Simulation summary

Crystal  Space group  Method  Volume [Å³ per atom]  lab value
LiMn4O8  Cm  r2SCAN+U  10.5  LiMn4O8 (P213): volume = 10.42 Å³/atom (293 K, diffraction)